Computed values

* orthorhombic Nb2Pd4InGa [Pmmm, #47]: LDA density of states within about 0.2 eV of the Fermi energy 0.657 states/eV per atom
* hexagonal Zr6SnBi2 [P-62m, #189]: mBEEF density of states within about 0.2 eV of the Fermi energy 0.420 states/eV per atom
* tetragonal Co3Au3Sn2 [P-4m2, #115]: r2SCAN density of states within about 0.2 eV of the Fermi energy 0.473 states/eV per atom, spin polarization around the Fermi energy -42.18 %, highest spin magnetic moment among all atomic sites 1.900 μB
* hexagonal zinc silicon nitride [P-6m2, #187]: r²SCAN+D3(BJ) density of states within about 0.2 eV of the Fermi energy 0.256 states/eV per atom, average electron speed at the Fermi level 5.214 10⁵ m/s
* orthorhombic Sc4P3S [Cmmm, #65]: HSE06 density of states within about 0.2 eV of the Fermi energy 0.179 states/eV per atom
* monoclinic Ru4Rh3Co [Pm, #6], -0.8% (001) biaxial strain: r2SCAN density of states within about 0.2 eV of the Fermi energy 0.954 states/eV per atom, spin polarization around the Fermi energy 6.11 %, highest spin magnetic moment among all atomic sites 1.973 μB
* tetragonal Ta2Ru4CoNi [P4/mmm, #123], ε_[001] = -3%, uniaxial: LDA+SOC density of states within about 0.2 eV of the Fermi energy 1.082 states/eV per atom
* rhombohedral Sc2Rh4ZnPb [R-3m, #166]: HSEsol density of states within about 0.2 eV of the Fermi energy 0.122 states/eV per atom
* 1T-molybdenum diselenide, lattice parameters set to NbSe2 values: HSE06+D3(BJ) density of states within about 0.2 eV of the Fermi energy 0.287 states/eV per atom, average electron speed at the Fermi level 4.393 10⁵ m/s
* orthorhombic VRuPdSi3 [Pmm2, #25], lattice parameters set to VRuCoSi3 values: r²SCAN+rVV10 density of states within about 0.2 eV of the Fermi energy 0.413 states/eV per atom
* Y5P4S [Immm]: r2SCAN density of states within about 0.2 eV of the Fermi energy 0.176 states/eV per atom, GH 65.20 GPa, Young's modulus (Voigt–Reuss–Hill average) 158.1 GPa, Voigt-Reuss-Hill Poisson ratio ν_VRH 0.213, vL (polycrystal) 6.361 km s⁻¹, transverse acoustic velocity vT in polycrystalline form 3.842 km s⁻¹
* orthorhombic ZrNbTi2Si4 [Pmmm, #47]: PBEsol density of states within about 0.2 eV of the Fermi energy 0.558 states/eV per atom
* YTiPt6 [P4/mmm], +3.38% shear strain between [110] and [001]: HSE03 density of states within about 0.2 eV of the Fermi energy 0.361 states/eV per atom, energy relative to the unstrained structure 6.400 meV per atom, shear stress component 3.815 GPa
* orthorhombic ordered Sn0.6Ge0.4 [Imm2, #44], ε_[001] = -1.5%, uniaxial: r2SCAN density of states within about 0.2 eV of the Fermi energy 0.054 states/eV per atom, energy relative to the unstrained structure 1.316 meV per atom, uniaxial stress (+ tensile, − compressive) -0.865 GPa
* cubic CoNi3Se4 [P-43m, #215]: mBEEF density of states within about 0.2 eV of the Fermi energy 0.623 states/eV per atom, spin polarization around the Fermi energy 45.41 %, highest spin magnetic moment among all atomic sites 1.495 μB
* hexagonal Fe3Sn [P6_3/mmc, #194], +1% (10-10) biaxial strain, out-of-plane dimension fixed: TM density of states within about 0.2 eV of the Fermi energy 0.599 states/eV per atom, spin polarization around the Fermi energy -2.34 %, highest spin magnetic moment among all atomic sites 2.341 μB; vs experiment: unstrained Fe3Sn (P63/mmc): ordered moment 2.2 μB (for Fe, saturation magnetisation)